We ran DFT-PBEsol on CrB-type vanadium monoboride (under biaxial strain of -0.75% in the (001) plane) and found that its electronic density of states near the Fermi level (within about 0.2 eV) is 0.300 states/eV per atom and its mean carrier speed at the Fermi energy is 3.918 10⁵ m/s.
When BaSrRu2O6 (P4/mmm) is calculated with DFT-PBEsol, the net magnetic moment μ is 0.00 Bohr magnetons per atom.
We ran DFT-PBE on Zn5HgTe6 (P3m1) and found that its theoretical density is 5.826 g/cm^3, its mean NN distance is 2.695 angstrom, its unit cell dimension a is 4.412 angstrom, its lattice parameter c is 21.86 angstrom and its average nearest-neighbor distance at the 4-coordinate Zn site is 2.692 angstrom.
When Li2TaNbO6 (R3) (under biaxial strain of +1.5% in the (11-20) plane) is calculated with HSE06@PBE, the calculated minimum direct band gap is 5.375 eV.
When LiScN2O7 (C2) is calculated with DFT-PBE, the frequency of the lowest Γ-point optical mode (negative values denote imaginary frequencies) is -407.8 cm^-1, the relative permittivity εr (electronic contribution, averaged over directions) is 4.351 and the long-wavelength index of refraction (isotropic average) is 2.086.
We ran MACE-MPA-0 (machine-learned potential) on ordered Ge0.75Si0.25 (P3m1) and found that its frequency of the lowest Γ-point optical mode (negative values denote imaginary frequencies) is 60.08 cm^-1.
When Sm2Fe3Zn3Si3 (Amm2) is calculated with DFT-PBE, the formation enthalpy is -0.32 eV/atom.
We ran DFT-PBEsol on Fe2PtNi9 (P4/mmm) and found that its net magnetic moment μ is 0.99 Bohr magnetons per atom.
We ran DFT-PBE on AgCu2Ti2 (R3m) and found that its electronic density of states near the Fermi level (within about 0.2 eV) is 1.060 states/eV per atom, its orientationally averaged unscreened plasma frequency is 4.402 eV, its bare in-plane plasma frequency ωp,ab is 4.698 eV, its Drude plasma energy ħω_p along the c axis is 3.742 eV, its product of resistivity and electron mean free path, averaged over directions is 9.198 10⁻¹⁶ Ω m² and its ρ0λ within the basal plane is 8.065 10⁻¹⁶ Ω m².
We ran PBE+D3(BJ) on CuAu-I ordered InGaAs2 (P-4m2) (-1.5% biaxial strain in the (001) plane) and found that its ΔE vs. the undeformed cell is 4.058 meV per atom and its ⟨σ∥⟩ (tension positive) is -1.367 GPa.
We ran PBE+D3 on In3GaSbAs3 (Pm) (under biaxial strain of -2.25% in the (001) plane) and found that its V/N is 28.4 A^3/atom.
We ran DFT-PBE on InGaAlN3 (Cm) and found that its reciprocal of the direction-averaged inverse hole effective mass is 0.473 m₀.
We ran DFT-PBE on Sn5Sb (Cm) and found that its electronic density of states near the Fermi level (within about 0.2 eV) is 0.517 states/eV per atom.
We ran DFT-r2SCAN on TaNbO5 (Pmc21) (+3% biaxial strain in the (010) plane) and found that its effective mass of electrons is 0.82 m₀.
We ran DFT-PBE on In4PAs2Sb (Pm) and found that its frequency of the lowest Γ-point optical mode (negative values denote imaginary frequencies) is 34.37 cm^-1.
We ran PBE0 on CuP2SbSe6 (P-31c) (under biaxial strain of +1.6% in the (11-20) plane) (remark: doubtful: the step to a band edge, which was taken from another method's bands, may not hold here) and found that its calculated band gap is 2.14 eV.
We ran PET-OMAD-S+D3(BJ) (machine-learned potential) on InGaN2 (P-4m2) and found that its V/N is 13.1 A^3/atom.
When MoCoAl10 (R-3) (under biaxial strain of +2.4% in the (0001) plane) is calculated with EAM (force field) (remark: doubtful: it relaxed to a cell whose proportions differ from the given one's by over 8%), the ΔE vs. the undeformed cell is 7.802 meV per atom and the ⟨σ∥⟩ (tension positive) is 2.915 GPa.
When SrTiNi2Sb2 (R3m) is calculated with BLYP, the electronic density of states near the Fermi level (within about 0.2 eV) is 0.332 states/eV per atom.
In experiments on unstrained SnSe (alpha-SnSe, GeS type, orthorhombic Pnma), the bulk modulus is 31.1 GPa (synchrotron powder XRD in DAC). When SnSe (Fm-3m) (on the lattice of CdSe) is calculated with PET-OMat-S (machine-learned potential), the bulk modulus K is 102 GPa.
We ran DFT-r2SCAN on Al2InGaO6 (P-6m2) and found that its V/N is 10.8 A^3/atom.
When Y3Sc2N5 (R-3m) is calculated with DFT-PBE (remark: doubtful), the lattice parameter c is 41.15 angstrom.
We ran MACE-MPA-0 (machine-learned potential) on Ta5Al2C3 (R-3m) and found that its V/N is 13.6 A^3/atom.
We ran DFT-PBEsol on Hf2ZrMoN4 (P3m1) (-2% biaxial strain in the (0001) plane) and found that its electronic density of states near the Fermi level (within about 0.2 eV) is 0.397 states/eV per atom, its ΔE vs. the undeformed cell is 12.66 meV per atom and its ⟨σ∥⟩ (tension positive) is -9.696 GPa.